Simulation summary

| compound | space group | case | theory | remark | result | measured |
|---|---|---|---|---|---|---|
| NiIr2Cu5 | Pmmm | - | DFT (LDA) | - | average DOS within approximately ±0.2 eV of the Fermi level 0.981 states/eV per atom | - |
| Hf3B2N | P-3m1 | +2.4% [0001] uniaxial strain, lateral dimensions fixed | rev-vdW-DF2 | - | average DOS within approximately ±0.2 eV of the Fermi level 0.338 states/eV per atom | - |
| C6F8O4 | P-1 | at p = 1.5 GPa | r2SCAN+D3(BJ) | without LO-TO splitting | top zone-centre optical mode 1817 1/cm | - |
| AuAg4 | I4/mmm | - | DFT-PBEsol | without LO-TO splitting | top zone-centre optical mode 169 1/cm | - |
| AgInTe2 | P3m1 | - | DFT-r2SCAN | doubtful: the average over energy may be far from the value at the Fermi level itself, and can even change the other way | average DOS within approximately ±0.2 eV of the Fermi level 0.133 states/eV per atom | - |
| In2Ga2PSb3 | P3m1 | - | DFT-r2SCAN | - | mean atomic volume 29.8 Å3/atom | - |
| Nb2O5 | C2/m | - | PET-MAD-S 1.6+D3(BJ) (machine-learned potential) | doubtful: it relaxed to a cell whose proportions differ from the given one's by over 8% | mean atomic volume 16.8 Å3/atom | Nb2O5 (C2/c): volume 11.91 Å³/atom (diffraction) |
| LuIn2 | P6/mmm | - | MACE-MPA-0 (machine-learned potential) | - | incompressibility 53 GPa | - |
| SiGe | P-6m2 | -0.75% biaxial strain in the (10-10) plane | DFT-r2SCAN | without LO-TO splitting | top zone-centre optical mode 477 1/cm | Si0.5Ge0.5 (diamond-type random alloy, Fd-3m): highest zone-centre phonon 490 cm⁻¹ (film, 300 K, Raman scattering) |
| In3Ga2AsSb4 | Imm2 | - | DFT-r2SCAN | - | reflectance at 589 nm 41.06 %; index of refraction n for 589 nm light 4.008; extinction coefficient at 589 nm 1.457; index of refraction n for 193 nm light 0.869; extinction coefficient at 193 nm 2.241 | - |
| A15 Nb3Sn | Pm-3n | +0.8% uniaxial strain along [001] | DFT-PBEsol | - | mean atomic volume 18.2 Å3/atom | unstrained Nb3Sn (Pm-3n): volume 18.64 Å³/atom (diffraction) |
| MgAg3 | Pmmn | - | EAM (force field) | - | incompressibility 86 GPa | - |
| LaSm3N4 | Pm-3m | ε_[110] = -2.4%, uniaxial | DFT-PBEsol | - | ρ_calc 8.428 g/cc; average distance from each atom to its closest neighbor 2.504 Å; shortest center-to-vertex distance in the Sm coordination polyhedron 2.504 Å; longest Sm–X distance (X = first-shell neighbor) 2.538 Å; mean transverse strain ε_trans 0.628 % | - |
| CaReF6 | R-3m | - | TM | - | electron effective mass 4.22 m₀ | - |
| Mg2ZrTiO6 | P4/mmm | - | DD-r2SCANH | - | calculated E_gap 2.51 eV | - |
| Ti2Ta2Nb2C3 | C2/m | - | SevenNet-0 (machine-learned potential) | - | mean atomic volume 13.9 Å3/atom | - |
| NaNbS2 | P-6m2 | under biaxial strain of -1% in the (0001) plane | HLE17 | - | directional harmonic mean hole mass ⟨1/mh*⟩⁻¹ 0.864 m₀ | - |
| Au12Zn3Cu | Im-3m | ε_biax = +2.4% in the (001) plane, all other strains zero | PET-OMAD-S (machine-learned potential) | - | E_strained − E_unstrained 17.00 meV per atom; average in-plane normal stress (+ tensile, − compressive) 6.647 GPa | - |
| TaPtS2Se2 | P2/m | at p = 8 GPa | optB88-vdW | - | average DOS within approximately ±0.2 eV of the Fermi level 0.569 states/eV per atom | - |
| MgAg2GeSe4 | Fmm2 | - | BLYP | doubtful: it includes the strain energy of another functional's geometry | configurational energy (I-4 ordering taken as zero) 19.45 meV per atom | - |
| C32H34N2O2S2 | P-1 | at p = 4.5 GPa | PBEsol+D3(BJ) | doubtful | directional harmonic mean hole mass ⟨1/mh*⟩⁻¹ 3.958 m₀ | - |
| V3S5Se | P3m1 | - | rev-vdW-DF2 | - | calculated E_gap 0.00 eV | - |
| PuF3 | P63/mmc | - | DFT-PBEsol | - | net spin moment 1.25 μB/atom | - |
| IrPtCuAl3 | Pmm2 | - | DFT-r2SCAN | - | formation energy from the elements -0.23 eV atom⁻¹ | - |